In experiments on Sr2GaSbO6 (I4/m), the band gap is 3.52 eV (powder, 295 K, diffuse reflectance). Calculations on cubic double perovskite Sr2GaSbO6 with HSE yield a computed VBM–CBM gap of 2.96 eV.
With r²SCAN, we obtain for La2Ni15Cu2 (R-3m) a distance between nearest copper atoms of 2.35 Å, a distance between nearest nickel atoms of 2.37 Å and a NN La–Cu separation of 2.97 Å.